* Bi2Sb2Se3Te3 (space group Cm): PBE+D3(BJ) lattice parameter a 19.66 Å, cell parameter along the b axis 4.206 Å, c 7.283 Å, calculated density 7.121 g/cm3, mean nearest-neighbour (NN) spacing 2.922 Å, β (conventional cell) 97.13 °
* monoclinic ZrO₂, neutral H interstitial defect, 24-atom host supercell: r2SCAN calculated width of the largest electronic gap close to EF 4.076 eV, calculated highest occupied to lowest unoccupied eigenvalue gap 0.000 eV; vs experimental value: undoped ZrO2 (P21/c): band gap = 5.5 eV
* RuTiO₄ (space group #65): r2SCAN net magnetization 0.33 μB per atom
* CSi₃(112̄0) surface (space group #156), 8.4 Å slab: PBE (remark: doubtful: it includes the strain energy of another functional's geometry) surface energy σ 0.62 J m-2
* In₇Bi (space group #187), neutral vacancy on the In sublattice (site 1 of 3), 24-atom host supercell: r2SCAN D(E) averaged from about 0.4 eV below to about 0.4 eV above EF 0.503 states/eV per atom
* HfO₂ (space group #29): MACE-MPA-0+D3(BJ) (machine-learned potential) volume per atom 11.1 Å³ per atom; vs experimental value: HfO2 (P21/c): volume = 11.53 Å³/atom (diffraction)
* CsCl-type CoSi: PBEsol net magnetization 0.24 μB per atom
* roquesite (CuInS₂), (110) surface plane, 7.8 Å slab: LDA (remark: doubtful: it includes the strain energy of another functional's geometry) surface energy σ 0.71 J m-2